## monoclinic NbNi₄Li₃O₈ (#12), ferromagnetic (010) planes stacked antiferromagnetically
GGA-PBE results
remark: doubtful
magnetization M: 0.0 Bohr magnetons per atom

## tetragonal Ni₂La₂Li (#127)
GGA-PBE results
magnetization M: 0.0 Bohr magnetons per atom

## cubic strontium nickel molybdate, +1% biaxial strain parallel to (001)
GGA-PBEsol results
magnetization M: 0.2 Bohr magnetons per atom

## cubic perovskite SRO
GGA-PBEsol results
magnetization M: 0.3 Bohr magnetons per atom
experimental value: SrRuO3 (orthorhombic distorted perovskite (GdFeO3 type), Pnma): saturation moment per atom 0.28 μB (high-field magnetization)

## cobalt chloride, ultrathin sheet, +4% uniaxial strain along the shortest lattice vector
r²SCAN results
magnetization M: 1.0 Bohr magnetons per atom

## trigonal NiCoNa₂O₄ (#164)
GGA-PBE results
magnetization M: 0.1 Bohr magnetons per atom

## tetragonal VNb₄N₅ (#139), +3% biaxial strain parallel to (100)
HSE results
magnetization M: 0.2 Bohr magnetons per atom

## monoclinic chromium(II,III) fluoride (#15), FM
GGA-PBE results
magnetization M: 1.0 Bohr magnetons per atom

## orthorhombic RuZrPb₂O₆ (#25)
vdW-DF-cx results
remark: doubtful: the run may have ended in a false, metastable or unconverged electronic or spin state
magnetization M: 0.0 Bohr magnetons per atom

## orthorhombic VTiO₄ (#30), -1.2% biaxial strain parallel to (100)
GGA-PBE results
magnetization M: 0.2 Bohr magnetons per atom

## cubic iron (#225)
WC results
remark: doubtful
magnetization M: 0.0 Bohr magnetons per atom
experimental value: Fe (α, bcc, Im-3m): saturation moment per atom 2.216 μB

## cubic manganese disulfide (#227)
SCAN results
magnetization M: 1.0 Bohr magnetons per atom

## CoFeO₄, ultrathin sheet, +2% in-plane biaxial strain
LDA results
magnetization M: 0.3 Bohr magnetons per atom

## orthorhombic Ru₃VZr₂Si₃ (#38), shear strain of +3.6% between the [100] and [010] directions
RPBE results
magnetization M: 0.2 Bohr magnetons per atom

## tetragonal NiPtFeMn (#99)
r²SCAN results
remark: not the ground state
magnetization M: 2.1 Bohr magnetons per atom

## orthorhombic Ni₃PdCo₂Ru₂ (#25)
r²SCAN results
magnetization M: 1.2 Bohr magnetons per atom